First-principles data

[PBE] Ru2PtAgAl4 (R-3m): mean density of states in a window of roughly ±0.2 eV centred on E_F = 0.594 states/eV per atom
[PBE] wurtzite GaN (P63mc): average volume per atom = 12 Å³/atom; vs experimental value: volume 11.52 Å³/atom (diffraction)
[PBEsol] CuPt-ordered InGaSb2, -0.75% isotropic strain within the (0001) plane: frequency of the lowest Γ-point optical mode (negative values denote imaginary frequencies) = 34.24 cm-1
[GW (G0W0 from LDA)] GaNbO4 (Cmmm): computed energy band gap = 3.1 eV
[PBE] PbHgS2 (P3m1): average volume per atom = 31 Å³/atom
[PBEsol] WGePbO6 (P2), at 0.5 GPa: computed energy band gap = 3.3 eV
[r2SCAN+rVV10] GaP (P63/mmc): Voigt–Reuss–Hill shear modulus = 19.55 GPa, VRH Young's modulus = 50.93 GPa, elastic stiffness coefficient c11 = 206.1 GPa, elastic stiffness coefficient c12 = 97.71 GPa, elastic stiffness coefficient c13 = 1.39 GPa; vs experimental value: GaP (F-43m): shear modulus 56.5 GPa, Young's modulus 140 GPa
[PBEsol] Ca3PAs (Pmm2): computed energy band gap = 1.1 eV